Calculations on V$_{2}$Mo$_{8}$Ge$_{3}$Si$_{3}$ in C2 with DFT-PBE yield a density of states within about 0.4 eV of the Fermi level of 0.668 states/eV per atom. With DFT (LDA), we obtain for a neutral lead antisite on the titanium site (site 1 of 2) in CaPbTi$_{2}$O$_{6}$ in P4mm (40-atom cell, from the pure elements) a defect formation energy of 8.58 eV. Calculations on Fe$_{3}$Ni$_{2}$ in Fmmm with DFT-PBEsol yield a volume of 10.8 Å³/atom. Calculations on a neutral sulfur antisite on the selenium site in In$_{2}$SeS in R3m (28-atom cell) with PBE+D3(BJ) yield a mean outward shift of the defect site's first shell of neighbours of -0.033 Å and a largest shift of a host atom of 0.039 Å. Calculations on a neutral tellurium antisite on the indium site in AgInTe$_{2}$ in R$\bar{3}$m (28-atom cell, from the pure elements) with DFT-PBEsol yield a defect formation energy of 0.57 eV. With DFT-PBE, we obtain for TiN in I4/mmm a resistivity times mean free path, ρλ (along c) of 6.040 10⁻¹⁶ Ω m². With optB88-vdW, we obtain for Zr2CSi in Pmc21 a density of states within about 0.4 eV of the Fermi level of 0.317 states/eV per atom. With DFT-PBEsol, we obtain for the SrCaZn$_{4}$P$_{4}$(010) surface in C2/m (4.0 Å film) an electron affinity of 2.75 eV. With DFT-PBEsol, we obtain for the RuNiGe$_{2}$(001) surface in P2$_{1}$ (4.7 Å film) a surface energy of 1.27 J/m2. With HSE06@PBE, we obtain for a freestanding sheet of PbC$_{2}$O$_{4}$ in P$\bar{1}$ (1 layer) an electron affinity of 2.36 eV. With PBE+D3(BJ), we obtain for a freestanding sheet of TiSnS$_{2}$Se$_{2}$ in P2/m (1 layer) a density of states within about 0.2 eV of the Fermi level of 0.204 states/eV per atom. With SevenNet-l3i5 (machine-learned potential), we obtain for Li$_{4}$Ga$_{2}$AlInO$_{8}$ in C2 a shear modulus (Hill average) of 35.18 GPa, a Young's modulus (Hill average) of 91.63 GPa, a highest zone-centre vibration of the computed cell of 732.6 cm⁻¹ and an energy of mixing from Li2GaAlO4 and Li2GaInO4 in the C2221 structure of 10.55 meV/atom. With PBE+D3(BJ), we obtain for a neutral vacant molybdenum site (next to 3 S and 3 Se) in Mo$_{2}$S$_{2}$SeTe in P3m1 (24-atom cell, from the pure elements) a defect formation energy of 5.70 eV. Calculations on the L12 TaCo$_{3}$(111) surface in Pm$\bar{3}$m (8.3 Å film) with DFT-PBEsol yield a mean distance to the nearest neighbour of 2.474 Å, a distance between the film's outermost nuclei of 6.097 Å and a shortest distance between two atoms of 2.467 Å. Calculations on aluminum replacing silicon in WSiC$_{2}$ in P6$_{3}$mc (1 in 8) with DFT (r2SCAN) yield a substitution energy of -0.06 eV. With DFT (LDA), we obtain for a neutral vacant aluminum site in Cu$_{2}$GaAlSe$_{4}$ in I$\bar{4}$ (40-atom cell, from the pure elements) a defect formation energy of 3.16 eV. With DFT-PBE, we obtain for gallium replacing zinc (site 2 of 4) in Mg$_{3}$Zn$_{5}$O$_{8}$ in Cm (1 in 10) a substitution energy of 0.02 eV. With PBE0@PBE, we obtain for the GaAlSb$_{2}$(11$\bar{2}$0) surface in R3m (11.0 Å film) a calculated band gap of 1.73 eV. With optB88-vdW, we obtain for VBr$_{3}$ in R$\bar{3}$ a net moment of 0.50 μB/atom. Calculations on the La$_{4}$S$_{5}$O(010) surface in Cm (6.4 Å film) with DFT-PBE yield an ionization energy of 4.57 eV. With HSE06@PBE, we obtain for a sheet of ε-InSe in P-6m2 (3 layers) a calculated band gap of 1.30 eV. Experimentally, InSe (P-6m2) has an optical gap of 1.9 eV (film, 2 layers, 300 K, photoluminescence). Calculations on the ScVAlAs(100) surface in Pmn2$_{1}$ (7.5 Å film) with DFT-PBE yield a calculated band gap of 0.00 eV. With PBEsol0, we obtain for rhombohedral BaTiO$_{3}$ a calculated band gap of 4.75 eV. As measured, BaTiO3 (P4mm) has a band gap of 3.2 eV. Calculations on the (11-20) surface of wurtzite AlSb in P63mc (6.5 Å film) with DFT-PBEsol yield an ionization energy of 5.13 eV. When AlSb (F-43m) is measured, the ionisation energy is 5.2 eV.